Simulation summary

Calculations on Ni2FeMnP2 in Pmn21, orthorhombic (+1% uniaxial strain along [100]) with DFT (LDA) yield a net magnetization of 0.6 μ_B/atom. Calculations on TlCu2Se2 in I4/mmm, tetragonal with DFT-PBEsol yield a density of 8.045 g/cc, an average nearest-neighbor distance of 2.618 Å, a length of lattice vector a of 3.782 Å, a c-axis lattice parameter of 14.13 Å and a mean distance between the copper site and the 4 closest atoms of 2.439 Å. Measurements on it find a = 3.857, c = 14.041 Å (300 K, powder X-ray diffraction).